PrMgGa (P-62m): theory against experiment

### Volume
| source | value | notes |
|---|---|---|
| measured | 24.39 Å³/atom | diffraction |
| PET-OMat-S (machine-learned potential) | 24.84 Å³/atom | calculated |
| PBEsol | 23.24 Å³/atom | calculated |
| r2SCAN | 24.65 Å³/atom | calculated |

### Lattice constant c
| source | value | notes |
|---|---|---|
| measured | 4.531 Å | diffraction |
| PBEsol | 4.489 Å | calculated |

### Lattice constant a
| source | value | notes |
|---|---|---|
| measured | 7.479 Å | diffraction |
| PBEsol | 7.335 Å | calculated |